Simulation summary

Q: What does LDA give for rhombohedral YMo6S8 (space group R-3)?
A: The energy of formation is -1.1 eV/atom.

Task: estimate the PBEsol result for tetragonal KLaSn2S6 (space group P4/mmm).
Answer: density 4.123 g/cm³, mean distance to the nearest neighbour 2.685 Å, lattice constant a 4.892 Å, lattice constant c 10.23 Å and mean distance from the K site to its 4 nearest neighbours 3.459 Å

Q: What does r2SCAN give for chalcopyrite ZnGeAs2 (remark: without LO-TO splitting)?
A: The top optical phonon is 275 cm-1.
Experiment gives ZnGeAs2 (I-42d) a highest zone-centre phonon of 276 cm⁻¹ (room-temperature micro-Raman).

Task: estimate the PBE result for NaCaIn3P4 (space group P-43m).
Answer: elastic constant C44 18.31 GPa, Poisson's ratio (Hill average) 0.326, longitudinal speed of sound in a polycrystal 4.468 km/s, transverse speed of sound in a polycrystal 2.269 km/s and elastic Debye temperature 252.6 K

Task: estimate the r2SCAN result for AuCu3-type YIn3.
Answer: density of states within about 0.2 eV of the Fermi level 0.421 states/eV per atom, shear modulus (Hill average) 28.79 GPa, Young's modulus (Hill average) 74.54 GPa, elastic constant C11 98.13 GPa, elastic constant C12 41.55 GPa and elastic constant C44 29.13 GPa

Q: What does MACE-MPA-0 (machine-learned potential) give for tetragonal Hf4CN3 (space group I4/mmm) (at 4 GPa)?
A: The volume is 12 Å³/atom.

Task: estimate the PET-MAD-S 1.6 (machine-learned potential) result for YSc4AlN6 (space group Pm) (+1.2% shear strain between [001] and [010]).
Answer: energy relative to the unstrained cell 0.675 meV/atom and shear stress 1.626 GPa

Q: What does PBE give for orthorhombic KLaSn2O6 (space group Amm2) (-2% biaxial strain in the (010) plane)?
A: The lattice constant a is 8.101 Å, the lattice constant b is 5.879 Å, the lattice constant c is 5.679 Å, the density is 6.279 g/cm³, the mean distance to the nearest neighbour is 2.183 Å and the shortest distance from K to its first shell of neighbours is 2.839 Å.

Task: estimate the vdW-DF-cx result for Al2BN3 (space group P3m1) (at 4 GPa) (remark: doubtful).
Answer: mean electron mass 0.56 m_e

Task: estimate the PBE0 result for orthorhombic AlB3N4 (space group Imm2) (at 6 GPa).
Answer: theoretical smallest direct gap 5.516 eV

Task: estimate the PBEsol result for YBCO (YBa2Cu3O7).
Answer: lattice constant a 3.787 Å, lattice constant b 3.867 Å, lattice constant c 11.50 Å, density 6.568 g/cm³, mean distance to the nearest neighbour 2.069 Å and shortest distance from Y to its first shell of neighbours 2.365 Å
Measurements on it find a = 3.821, b = 3.885, c = 11.676 Å (diffraction, on the paper's own axes) and a density of 6.383 g/cm³ (X-ray density).

Q: What does PBE give for monoclinic Mn2FeNi (space group P2/m) (+0.8% biaxial strain in the (001) plane) (remark: doubtful)?
A: The lattice constant a is 4.403 Å, the lattice constant b is 2.545 Å, the lattice constant c is 4.374 Å, the density is 8.104 g/cm³, the mean distance to the nearest neighbour is 2.509 Å and the shortest distance from Ni to its first shell of neighbours is 2.509 Å.

Q: What does PET-OMat-S (machine-learned potential) give for a sheet of NbWTe4 (+3% uniaxial strain along a shortest lattice vector, other dimensions held)?
A: The energy relative to the unstrained cell is 5.749 meV/atom and the uniaxial stress, positive in tension is 1.594 N/m.

Task: estimate the SevenNet-0 (machine-learned potential) result for orthorhombic InAu3O2 (space group Pmma).
Answer: lowest optical phonon at the zone centre (negative if imaginary) 22.31 cm⁻¹

Task: estimate the PBE+D3(BJ) result for GeS2 (space group P42/nmc).
Answer: energy of formation -0.4 eV/atom
As measured, GeS2 (phase not stated) has a formation enthalpy of -125.4 kJ/mol (298 K).

Q: What does PBEsol give for cubic Fe3N4 (space group Fd-3m)?
A: The density is 6.157 g/cm³, the mean distance to the nearest neighbour is 1.803 Å, the lattice constant a is 7.843 Å and the mean distance from the N site to its 4 nearest neighbours is 1.885 Å.

Task: estimate the CHGNet 0.3.0+D3(BJ) (machine-learned potential) result for alpha-quartz SiO2 (space group P3221) (at 10 GPa).
Answer: volume 10 Å³/atom
When SiO2 (P3221) at ambient pressure is measured, the volume is 12.58 Å³/atom (298 K, diffraction).

Task: estimate the GW (G₀W₀@PBEsol) result for cubic CsO4Cl.
Answer: theoretical smallest direct gap 8.632 eV

Q: What does PBEsol give for a sheet of B2PN (-1.5% biaxial strain in its plane)?
A: The lowest optical phonon at the zone centre (negative if imaginary) is 32.31 cm⁻¹.

Task: estimate the PBEsol result for rhombohedral TiSiC2 (space group R3m) (+3.6% uniaxial strain along [0001]).
Answer: energy relative to the unstrained cell 14.88 meV/atom and uniaxial stress, positive in tension 11.53 GPa

Task: estimate the PBE result for orthorhombic Ta8C3N5 (space group Pmm2) (Pmm2 order with 42% unlike pairs).
Answer: volume 11 Å³/atom

Task: estimate the PBE result for rhombohedral SrTiO3 (space group R3m).
Answer: density 4.939 g/cm³, mean distance to the nearest neighbour 2.058 Å, lattice constant a 5.581 Å, lattice constant c 6.860 Å and mean distance from the Sr site to its 12 nearest neighbours 2.796 Å
When SrTiO3 (tausonite, cubic perovskite, Pm-3m) is measured, the density is 5.12 g/cm³.

Q: What does PBE give for monoclinic Sc2TaNbRu4Si4 (space group Pm)?
A: The shortest distance from Ta to its first shell of neighbours is 2.745 Å and the longest distance from Ta to its first shell of neighbours is 3.535 Å.

Task: estimate the PBE result for orthorhombic CuGe3Te4 (space group Cmmm) (-0.8% uniaxial strain along [001]).
Answer: density of states within about 0.2 eV of the Fermi level 0.420 states/eV per atom, energy relative to the unstrained cell 0.434 meV/atom and uniaxial stress, positive in tension -0.554 GPa